1. orthorhombic Co2Si: r2SCAN+D3 total magnetic moment per atom 0.50 μB per atom
2. chalcopyrite CdSnP2: revPBE+D3 mean atomic volume 24.8 Å3/atom
3. monoclinic Li3NiCoMnO6 in C2, no. 5: DFT-HSE06 spin moment of nickel 1.68 μ_B, spin moment of manganese 2.64 μ_B
4. stephanite (Ag5SbS4): DFT (LDA) (remark: it relaxed far from the starting structure) formation energy from the elements -0.10 eV per atom
5. sphalerite ZnTe: BEEF-vdW formation energy from the elements -0.48 eV per atom [experimental value: formation enthalpy = -119.2 kJ/mol (zincblende, 298 K)]
6. monoclinic ZrSe3 in P2_1/m, no. 11, based on the r²SCAN-rVV10 crystal structure: HSE06 with spin-orbit coupling calculated band gap Eg 0.95 eV [experimental value: optical gap = 1.25 eV (ZrSe3 type)]
7. monoclinic NaCeP2Se6 in P2_1/c, no. 14, based on the r²SCAN-rVV10 crystal structure: PBE0 calculated band gap Eg 3.60 eV
8. pyrochlore Y2Ti2O7: HSE06+D3 shear modulus (isotropic average) 119 GPa, polycrystalline Young's modulus E 301 GPa, isotropic Poisson ratio ν 0.268, elastic stiffness constant C11 384 GPa, elastic stiffness constant C12 132 GPa, elastic stiffness constant C13 132 GPa [experimental value: C11 = 329.5 GPa (single crystal, resonant ultrasound spectroscopy)]
9. cubic Ca3Cr2Si3O12 in Ia-3d, no. 230: DFT-r2SCAN elastic stiffness constant C33 313 GPa, elastic stiffness constant C44 86.4 GPa, elastic stiffness constant C66 86.4 GPa [experimental value: C44 = 84 GPa (uvarovite, garnet, single crystal, 298 K)]
10. BaCuB2O5 in C2: BLYP (remark: in its own antiferromagnetic order) total magnetic moment per atom 0.00 μB per atom
11. FeSO4 in Pnma: rev-vdW-DF2 mean atomic volume 11.8 Å3/atom [experimental value: volume = 11.81 Å³/atom (293 K, diffraction)]
12. cubic Ba4Au3Ge20 in Pm-3n, no. 223: SCAN unit-cell edge length a 10.786 Å [experimental value: a = 10.797 Å (clathrate type I, 298 K)]
13. GdAgGe in P-62m: r2SCAN+rVV10 unit-cell edge length a 7.149 Å, cell length c 4.224 Å [experimental value: a = 7.154, c = 4.237 Å (single crystal, single-crystal X-ray diffraction)]
14. monoclinic GeP in C2/m, no. 12: DFT-PBEsol calculated Eg^dir 0.30 eV [experimental value: band gap = 0.9 eV]
15. Cr in Im-3m: RPBE mean atomic volume 12.3 Å3/atom [experimental value: volume = 11.99 Å³/atom (diffraction)]
16. B1 LaTe: DFT (LDA) formation energy from the elements -1.62 eV per atom [experimental value: formation enthalpy = -279.2 kJ/mol (298 K, Knudsen effusion mass spectrometry)]
17. cubic Hf3N4 in I-43d: r2SCAN+D3 incompressibility 232 GPa [experimental value: bulk modulus = 250 GPa (cubic Th3P4 type, approximate, preliminary, pressure derivative fixed at 4)]
18. rhombohedral V2O3: LAK mean atomic volume 10.4 Å3/atom [experimental value: volume = 9.88 Å³/atom (diffraction)]
19. mullite-type BiMn2O5: BEEF-vdW calculated band gap Eg 1.15 eV [experimental value: band gap = 1.2 eV (approximate value)]
20. 1T-ZrS2 in P-3m1, no. 164: DFT-HSE06 ω_max(Γ) with LO-TO splitting 357 cm-1
21. ThCr2Si2-type LaPd2As2: RPBE unit-cell edge length a 4.385 Å, cell length c 10.615 Å
22. matlockite-type BaClF: DFT (LDA) shear modulus (isotropic average) 22.8 GPa, polycrystalline Young's modulus E 60.3 GPa, isotropic Poisson ratio ν 0.321, elastic stiffness constant C11 88.5 GPa, elastic stiffness constant C12 33.6 GPa, elastic stiffness constant C13 45.8 GPa [experimental value: C11 = 71.9 GPa (sound velocities), C12 = 28.2 GPa (sound velocities), C13 = 31.9 GPa (sound velocities)]
23. monoclinic RbAuI3 in C2/m, no. 12: r2SCAN0 calculated band gap Eg 2.30 eV [experimental value: band gap = 1.11 eV (distorted double perovskite, monoclinic, powder absorption spectroscopy)]
24. D022 VAl3: OFR2 formation energy from the elements -0.31 eV per atom [experimental value: formation enthalpy = -111 kJ/mol, or -0.288 eV per atom (at 298 K, by calorimetry)]
25. Ca5(PO4)3F in P63/m: revTPSS incompressibility 87 GPa [experimental value: bulk modulus = 98 GPa (fluorapatite)]
26. orthorhombic La3Ni in Pnma, no. 62: DFT-PBE formation energy from the elements -0.19 eV per atom [experimental value: formation enthalpy = -52.1 kJ/mol]
27. stannite-type Cu2CdSnSe4: vdW-DF-cx formation energy from the elements -0.31 eV per atom
28. ferroelectric LiTaO3, at the r2SCAN geometry: r2SCANh calculated Eg^dir 5.23 eV [experimental value: smallest direct gap = 4.9 eV (298 K)]
29. L12 ScAl3 in Pm-3m: optB86b-vdW formation energy from the elements -0.48 eV per atom [experimental value: formation enthalpy = -174 kJ/mol (L12 ordered cubic, 300 K)]
30. tetragonal Cs5P5Se12 in P-4, no. 81: PBE0 calculated band gap Eg 3.06 eV [experimental value: optical gap = 2.17 eV (approximate, absorption edge)]
31. YSAG (Y3Sc2Al3O12): LAK mean atomic volume 12.0 Å3/atom [experimental value: volume = 11.55 Å³/atom (diffraction)]
32. α-BeH2 in Ibam, no. 72: revPBE+D3 incompressibility 31 GPa